When CaHfO3 [P63/mmc] is calculated with HSE06, the calculated smallest direct gap is 5.206 eV.

We ran r²SCAN on Ti3N4 [Pnma] and found that its calculated smallest direct gap is 0.373 eV.

We ran HSE06+D3 on GeS2 [P42/nmc] (1 GPa) and found that its calculated smallest direct gap is 2.620 eV and its m_h* (harmonic average over directions) is 1.091 m0.

We ran r²SCAN+rVV10 on ZrTiPd2Si2 [R3m] and found that its calculated smallest direct gap is 1.362 eV.

When MgGeN2 [Cm] is calculated with vdW-DF-cx, the calculated smallest direct gap is 1.504 eV. When MgGeN2 (Pna21) is measured, the band gap is 4.28 eV (film, optical transmittance).

When C12H10Cl2ZnN2O4 [P-1] is calculated with vdW-DF-C09, the calculated smallest direct gap is 2.525 eV.

When orthorhombic CdP2 (1 GPa) is calculated with LDA, the calculated smallest direct gap is 1.636 eV. In experiments on CdP2 (P43212) at ambient pressure, the band gap is 2.02 eV (single crystal, 293 K).

We ran r²SCANh on CdTeMoO6 [P21212] and found that its calculated smallest direct gap is 4.279 eV. As measured, CdTeMoO6 (tetragonal, P-421m) has a band gap of 3.59 eV.